Computed values

According to HSE06, MgZnO2 (Pm) has a calculated maximum gap around the Fermi energy of 3.364 eV and a calculated energy of the lowest unoccupied state relative to the highest occupied state of 3.364 eV. In experiments on Mg0.5Zn0.5O (alloy), the band gap is 4.5 eV (film).
At the PBEsol level, a neutral C vacancy in ZrNbCN (R3m) (28-atom cell) shows a N(E) within ~0.4 eV of EF of 0.365 states/eV per atom.
At the PBEsol level, the (001) surface of ZrGeO4 (I41/a) (7.9 Å film) shows a specific surface energy of 1.08 J/m^2.
According to r2SCAN, the (101) surface of TiNiSi4 (P4/mmm) (12.6 Å film) has an average nearest-neighbor distance ⟨dNN⟩ of 2.365 Å, a film thickness t from the outermost nuclear positions of 11.06 Å and a smallest interatomic separation of 2.304 Å.
According to PBE, BaPbSr₂Hf₄O₁₂ (I4/mmm) has an E_f of -3.15 eV/atom.
According to r2SCAN, ZrTiMoN₃ (Pm) has an avg. distance from Zr to its 6 NNs of 2.228 Å.
At the PBE level, the neutral V_O defect in layered α-lithium aluminate (under -0.75% of biaxial strain in the (0001) plane ({111} on the underlying cubic axes), 28-atom cell, from the pure elements) (remark: doubtful: it includes the strain energy of another functional's geometry) shows a formation energy E_f of 6.56 eV.
At the EAM (force field) level, WCu(001) surface (Cmme) (8.0 Å film) shows a specific surface energy of 2.98 J/m^2.
At the PBE+D3(BJ) level, Ga8Te4SeS3 (P3m1) shows a density ρ of 4.955 g cm⁻³, an average nearest-neighbor distance ⟨dNN⟩ of 2.484 Å, a lattice parameter a of 3.872 Å, a c lattice constant of 32.09 Å, an avg. distance from Se to its 3 NNs of 2.506 Å and an avg. distance from S to its 3 NNs of 2.429 Å.
At the MACE-MPA-0 (machine-learned potential) level, TiPdSi2 (Pmc21) shows a bulk modulus K of 74 GPa.
According to PBEsol, a thin film exposing the (100) face of AlSnN₂Br (about 7 Å thick (on the ordered crystal's own axes)) has an E_vac − EF of 5.32 eV.
At the PET-OMat-S (machine-learned potential) level, AuCuSn2 (P-6m2) shows a cell volume per atom of 21.6 Å^3/atom.
According to PBEsol, the P_Se defect in zinc-blende beryllium selenide (F4̄3m) (1 in 27) has an energy of substitution of 2.29 eV.
According to PBE, the (11-20) surface of KBiS2 (R-3m) (4.2 Å film) has a calculated bandgap of 2.36 eV. Measurements on bulk KBiS2 (R-3m) find a band gap of 1.55 eV (powder, diffuse reflectance).
According to LDA, the Si_P defect (next to 4 Ga) in Ga₃AlP₄ (P4̄m2) (1 in 16) (remark: doubtful: it includes the strain energy of another functional's geometry) has an energy of substitution of 1.76 eV.
According to PBE, YAl₃N₄(112̄0) surface (P3m1) (6.5 Å film) has a VBM depth below vacuum of 4.57 eV.
According to HSE06@PBE, the (11-20) surface of AlGaN2 (P3m1) (6.3 Å film) has an electron affinity of 3.33 eV.
At the MACE-MPA-0 (machine-learned potential) level, MoSiC₂ (P6₃mc) (remark: without LO-TO splitting) shows an ω_max(Γ) of 659 cm^-1.
According to LAK, SnPb₃SSe₂Te (Pmmm) has an E_f of -0.56 eV/atom.
At the PBE level, MnFeNi₂(110) surface (Pmmm) (6.3 Å film) shows an E_vac − EF of 4.59 eV.
At the PET-OMat-S (machine-learned potential) level, MnFeRh₂ (Fm3̄m) shows a bulk modulus K of 199 GPa.
At the PET-OMat-S (machine-learned potential) level, WMoN2 (P3m1) shows an elastic modulus C44 of 209.2 GPa and a ν (Hill average) of 0.264.
At the LDA level, CoPdSi₂(001) surface (P2₁) (13.8 Å film) shows an E_vac − EF of 4.98 eV.
According to PBE, In₂AlPAs₂ (P3m1) has a conduction-band effective mass of 0.03 m_e.